r²SCAN run on WFe (Cmmm) finished: total magnetic moment per atom = 0.00 μ_B/atom
r²SCAN run on BaAuGaSe3 (P4/nmm, no. 129) finished: total magnetic moment per atom = 0.00 μ_B/atom
a learned potential, on a structure that the potential relaxed and DFT didn't run on Ca3V5O12 (P21, no. 4) finished: V_MLIP (MLIP-relaxed geometry, not DFT-relaxed) = 11.60 Å^3/atom, MLFF formation energy E_form of the MLFF-optimised structure without DFT re-optimisation = -2.785 eV atom⁻¹, MLIP energy above competing phases (MLIP-relaxed structure, no DFT relaxation) = 89 meV atom⁻¹
PBEsol run on CaNbO3(011) surface (Pnma, no. 62) finished: surface energy γ = 1.39 J m-2
r2SCAN+rVV10 run on ZnMn2SiS5 (C2221, no. 20) finished: volume = 21.1 Å^3/atom
r2SCAN+rVV10 run on nickel polonide (NiPo) (P4/nmm, no. 129), (100) face, non-spin-polarized finished: workfunction = 4.42 eV
r²SCAN run on Al2SiO5(100) surface (Pbam, no. 55) finished: surface energy γ = 1.34 J m-2
HSE06 run on HgMn4Te4 (I4/mmm, no. 139) finished: calculated E_g (direct) = 2.93 eV, calculated energy gap including spin-orbit interaction = 2.35 eV, D_calc = 4.95 g cm⁻³, decomposition energy (negative if stable) = 23 meV atom⁻¹
r2SCAN+rVV10 run on Bi2IrSe5 (P21/m) finished: E_f = -0.39 eV atom⁻¹
r²SCAN run on iron(II) sulfide (FeS) (P2/c, no. 13) finished: energy of the lowest non-ferromagnetic order relative to the ferromagnetic state = -153 meV per magnetic atom
r²SCAN run on calcium fluoride (CaF2) (P4/mmm, no. 123) finished: shear modulus G = 44 GPa, E = 113 GPa; vs measured: CaF2 (Fm-3m): Young's modulus = 111 GPa (polycrystal, coarse-grained); CaF2 (fluorite, Fm-3m): shear modulus = 42.5 GPa
HSE06 with spin-orbit coupling run on Sr12Pb4Po3Te13 (Im-3m, no. 229) finished: calculated band gap = 0.35 eV
HSE06 run on K2LiAlH6 (Fm-3m) finished: calculated E_g (direct) = 4.03 eV
PBEsol run on B20 cobalt monosilicide (P213, no. 198) finished: bulk modulus B_0 = 242 GPa; vs measured: bulk modulus = 207 GPa
r²SCAN run on ordered Hf0.5Zr0.5Co2Si (P-6m2, no. 187) finished: total magnetic moment per atom = 0.00 μ_B/atom
r2SCAN+rVV10 run on MnNi2Bi (Fm-3m) finished: total magnetic moment per atom = 1.12 μ_B/atom
PBEsol run on Sr4CoPd3As4 (P63/mmc) finished: total magnetic moment per atom = 0.17 μ_B/atom
r2SCAN+U run on CaCu2AuTc4O12 (Immm, no. 71) finished: maximum magnetic moment on an individual atom = 1.44 μ_B, saturation magnetization = 0.00 T
r2SCAN+rVV10 run on NbCuSiSb (Cmcm, no. 63) finished: volume = 16.5 Å^3/atom
r2SCAN+rVV10 run on Pd5Te3 (P21) finished: volume = 20.4 Å^3/atom
r²SCAN run on BiIn3Te6 (P21/m) finished: volume = 38.0 Å^3/atom
r2SCAN+rVV10 run on NaScTe2(10-11) surface (R-3m, no. 166) finished: surface energy γ = 0.57 J m-2
r2SCAN+rVV10 run on GeBi (P-3m1, no. 164) finished: bulk modulus B_0 = 36 GPa
r2SCANh run on LaSc(BH4)6 (Fm-3) finished: calculated band gap = 5.30 eV